With HSE06 hybrid DFT, we obtain for MgPb3SnSe5 in R3m (same cell size and shape as MgPb3SnS5) a calculated band gap of 0.0 eV.
With PBEsol+D3(BJ), we obtain for H4GeNCl3 in R3 (at 2 GPa) a calculated band gap of 0.6 eV.
With vdW-DF-C09, we obtain for ScGaAlN3 in I4mm a calculated band gap of 0.8 eV.
With TM, we obtain for Zr2VAl3 in R-3m (-1.2% uniaxial strain along [0001]) a calculated band gap of 0.0 eV.
With DFT (PBEsol), we obtain for Ga3AlSb4 in P3m1 (remark: doubtful: the gap is so narrow that the bands may be crossed or inverted) a calculated band gap of 0.1 eV.
With HSE12s, we obtain for thallium aluminum molybdate (TlAlMo2O8) in P-3m1 a calculated band gap of 5.3 eV.
With HISS, we obtain for YZrPSe in R3m a calculated band gap of 0.0 eV.
Calculations on A15 Mo3Sn (+1.6% biaxial (110) strain at constant perpendicular cell length) with HISS yield a calculated band gap of 0.0 eV.
With HSE06 hybrid DFT, we obtain for Li2O in Fm-3m (+2.4% biaxial strain in the (110) plane) a calculated band gap of 6.5 eV. Experiment gives unstrained Li2O (Fm-3m) a band gap of 8.0 eV.
Calculations on ordered AlP0.2As0.8 in I-4 with PBE0 yield a calculated band gap of 2.8 eV.
With r2SCAN meta-GGA, we obtain for ZrPt2SSe5 in P3m1 (+2.25% strain along [0001], no Poisson relaxation) (remark: doubtful: the gap is so narrow that the bands may be crossed or inverted) a calculated band gap of 0.0 eV.
Calculations on Bi4O7 in P-1 (under biaxial strain of -3% in the (100) plane) with DFT-LDA yield a calculated band gap of 1.0 eV. When unstrained Bi4O7 (P-1) is measured, the band gap is 1.89 eV (optical gap quoted from earlier work).
Calculations on Mg2CdZnSe4 in R3m with HSE06 hybrid DFT yield a calculated band gap of 2.3 eV.
With PBE0, we obtain for Na2SrMgBi2 in P-4m2 a calculated band gap of 1.1 eV.
Calculations on RuIn3 in P42/mnm (+1.2% shear strain between [001] and [110]) with vdW-DF-cx yield a calculated band gap of 0.2 eV.
With DFT-LDA, we obtain for HgGa4P4Se in R3m (same cell size and shape as HgGa4As4Se) a calculated band gap of 0.0 eV.
Calculations on BaSr2Tl3Sn3H3 in R3 with HSE06 hybrid DFT yield a calculated band gap of 0.2 eV.
Calculations on Sn5GeSi3C in Cm (at 0.5 GPa) with r2SCAN+SOC yield a calculated band gap of 0.0 eV.
With DFT-LDA, we obtain for ZrSnS3Se in C2/m a calculated band gap of 0.0 eV.
With HSE12s, we obtain for Hf2PdAl3 in R-3m a calculated band gap of 0.0 eV.
Calculations on zirconium diselenide (ZrSe2) in R-3m with SCAN yield a calculated band gap of 0.6 eV. Experimentally, ZrSe2 (P-3m1) has a band gap of 1.18 eV.
With N12-SX, we obtain for Cs4TlCl5 in I4 (ε_[100] = +1.2%, uniaxial) a calculated band gap of 5.3 eV.
With PBEsol+DMFT, we obtain for Nb3W2 in R-3m a calculated band gap of 0.0 eV.
With rVV10, we obtain for 2H-tantalum disulfide (ε_[11-20] = +1.5%, uniaxial) a calculated band gap of 0.0 eV.
With evGW@r2SCAN, we obtain for Ga2AlN3 in I-4m2 (at p = 10 GPa) a calculated band gap of 4.8 eV. Measurements on Ga2AlN3 (alloy, P63mc) find a band gap of 4.09 eV (film, photoluminescence peak).
With HSE06 hybrid DFT, we obtain for LiGaSSe in I212121 (-2% biaxial strain in the (010) plane) a calculated band gap of 3.7 eV.
With HSE06 hybrid DFT, we obtain for BeZn3Te4 in P-4m2 a calculated band gap of 2.7 eV.
With TASK, we obtain for Be2SSe in P-4m2 (+0.8% uniaxial strain along [110]) a calculated band gap of 3.7 eV.
Calculations on Sn6SiO8 in F-43m with HSE06 hybrid DFT yield a calculated band gap of 2.1 eV.
Calculations on hexagonal gallium telluride with rMS-RPBEl yield a calculated band gap of 0.5 eV. Experimentally, GaTe (P63/mmc) has a smallest direct gap of 1.45 eV (film, optical transmission).
With HISS, we obtain for MoPt2-type WPt2 a calculated band gap of 0.0 eV.
Calculations on aluminum monotelluride (AlTe) in R-3m (under biaxial strain of -1.5% in the (0001) plane) with r2SCANh yield a calculated band gap of 1.7 eV.